First-principles data

formula & symmetry & case & method & result & measured \\
\hline
ordered Mg$_{0.5}$Cd$_{0.5}$O & R$\bar{3}$m, No. 166 & - & G₀W₀@r2SCAN, before the exciton & one-shot GW bandgap before subtracting the exciton binding energy 3.41 eV & - \\
face-centered cubic La & - & (110) surface plane, another cut & r2SCAN & workfunction 2.79 eV & La (phase not stated): work function = 3.3 eV (thermionic) \\
RbAu$_3$Ga$_2$ & Pnma, No. 62 & - & r2SCAN & E$_f$ -0.36 eV atom⁻¹ & - \\
quaternary Heusler VFeCoAl & F$\bar{4}$3m, No. 216 & (110) surface plane, slab: large & learned potential, on a structure that it relaxed and DFT didn't & MLIP adsorption energy of C (MLIP-relaxed structure, no DFT relaxation) 1.367 eV; CH$_3$ adsorption energy from a machine learning potential (structure relaxed with that potential, not DFT) -0.05 eV; machine-learning force field (MLFF) ΔE$_{ads}$(C) − ΔE$_{ads}$(CH$_3$) after MLFF relaxation with no DFT refinement 1.41 eV & - \\
Li3TaO4 & P2/c & - & HSE06 & computed smallest direct band-gap energy E$_g$,dir 6.32 eV & Li3TaO4 (alloy, Fm-3m): smallest direct gap = 4.95 eV (diffuse reflectance) \\
LaCoN$_3$ & P2$_1$/m, No. 11 & - & r2SCAN & computed band-gap energy 0.00 eV & - \\
Bi2Sn2S5 & P-3m1 & - & r2SCAN+rVV10 & theoretical density 5.94 g/cm3; energy relative to the most stable decomposition products 58 meV atom⁻¹; E$_{coh}$ per atom 3.47 eV atom⁻¹ & - \\
KAg2AsO4 & I-42m & - & r2SCAN+rVV10 & E$_f$ -1.18 eV atom⁻¹ & - \\